DFT results

FePdRe (P3m1, No. 156)
functional: HSE06
remark: not the ground state; doubtful
average volume per atom: 13.2 Å3/atom

MgZn5 (P-6m2, No. 187)
functional: HSE06
average volume per atom: 16.2 Å3/atom

LiPbN (P63mc)
functional: vdW-DF-cx
average volume per atom: 17.0 Å3/atom

Fr2AgBiBr3Cl3 (Fmm2)
functional: r²SCAN+D3(BJ)-ATM
average volume per atom: 33.9 Å3/atom

Al3Ni4W (I4/mmm, No. 139)
functional: r²SCAN
average volume per atom: 12.3 Å3/atom

GaAlAsSb (Pmc21), -0.5% biaxial strain in the (100) plane
functional: PBEsol
average volume per atom: 25.5 Å3/atom

AlC4HfTa2 (Pmmm, No. 47)
functional: r²SCAN
average volume per atom: 11.1 Å3/atom

MgGeO3 (P21/m)
functional: r²SCAN+D3(BJ)
average volume per atom: 11.9 Å3/atom
expt.: MgGeO3 (C2/c): volume 10.88 Å³/atom (293 K, diffraction)

BaAl2O4 (Ama2), -1% biaxial strain in the (001) plane
functional: MACE-MPA-0 (machine-learned potential)
average volume per atom: 15.3 Å3/atom
expt.: unstrained BaAl2O4 (P6322): volume 14.82 Å³/atom (diffraction)

HfPTi (P-62m, No. 189)
functional: PET-MAD-S 1.6 (machine-learned potential)
average volume per atom: 16.1 Å3/atom

LuNbAl4 (F-43m)
functional: HSE06
average volume per atom: 17.3 Å3/atom

Ag8Ni (I4/mmm, No. 139)
functional: WC
average volume per atom: 16.2 Å3/atom

ordered SnS0.5SeTe0.5 (P3m1, No. 156)
functional: rev-vdW-DF2
average volume per atom: 26.8 Å3/atom

CGaMo2 MAX phase
functional: PBEsol
average volume per atom: 13.0 Å3/atom

Mg2N2OSSc2 (I4/mmm, No. 139)
functional: MACE-MPA-0 (machine-learned potential)
average volume per atom: 12.2 Å3/atom

AgHfInSn (Pmmm, No. 47)
functional: vdW-DF-cx
average volume per atom: 20.3 Å3/atom

N2Te (Fd-3m, No. 227)
functional: PET-OMAD-S (machine-learned potential)
average volume per atom: 31.2 Å3/atom

Nb3S8Se (C2/m, No. 12)
functional: rVV10
average volume per atom: 20.6 Å3/atom

Ge4P4Ru (P1, No. 1), (001) in-plane biaxial strain of -3%
functional: r²SCAN
average volume per atom: 17.4 Å3/atom

YBi3O2S4 (Cm)
functional: SevenNet-0 (machine-learned potential)
average volume per atom: 21.4 Å3/atom

Pb2GeSe2Te (P3m1)
functional: CAM-B3LYP
remark: doubtful: it relaxed to a cell whose proportions differ from the given one's by over 8%
average volume per atom: 31.7 Å3/atom

AsClS (P21/m, No. 11)
functional: r²SCAN+D3(BJ)
average volume per atom: 23.4 Å3/atom

CoMn2Zn (P4mm, No. 99)
functional: PET-OMat-S (machine-learned potential)
average volume per atom: 11.9 Å3/atom

FNTh (R-3m, No. 166), (0001) in-plane biaxial strain of +2.25%
functional: PBEsol
average volume per atom: 15.7 Å3/atom